Computed values

HSE06 hybrid DFT predicts that the (100) face of S₂Zr (#11) (film 9.6 angstroms in thickness) has an ionization energy of 6.58 eV. In the lab, S2Zr (P-3m1) shows an ionisation energy of 6.9 eV (single crystal, (001) face, photoemission threshold). DFT (PBEsol) predicts that the (100) face of BeCd₃Te₄ (#121) (film 6.3 angstroms in thickness) has an ionization energy of 5.14 eV. AM05 gives the (100) surface of In2Al3Sb5 (I-4m2) (6.7 Å film) an ionization energy of 4.58 eV. HSE06 hybrid DFT gives the (100) face of Se₂Te₃Zn₅ (#44) (film 6.3 angstroms in thickness) an ionization energy of 5.96 eV. HSE06 hybrid DFT gives the (112̄0) face of LuPo₂Tl (#166) (film 8.8 angstroms in thickness) an ionization energy of 4.81 eV. DFT (PBEsol) gives the (101) face of Ga₂HgPo₄ (#121) (film 11.0 angstroms in thickness) an ionization energy of 4.63 eV. r2SCAN meta-GGA predicts that the (010) face of Bi₄SeTe₅ (#12) (film 4.3 angstroms in thickness) has an ionization energy of 5.02 eV. HSEsol predicts that the (010) surface of Mg3HfTi2N6 (C2/m) (9.2 Å film) has an ionization energy of 5.05 eV. HSE06 hybrid DFT predicts that a 2D sheet of AsP₅ (remark: doubtful) has an ionization energy of 5.54 eV. optPBE-vdW predicts that the (001) surface of BaAgSbSe3 (P21/m) (9.0 Å film) has an ionization energy of 5.52 eV. DFT (PBEsol) gives the (010) face of Al₄As₃InSb₂ (#44) (film 4.2 angstroms in thickness) an ionization energy of 5.06 eV. r2SCAN+rVV10 predicts that the (112̄0) face of HgS₄Zn₃ (#156) (film 7.7 angstroms in thickness) has an ionization energy of 6.29 eV.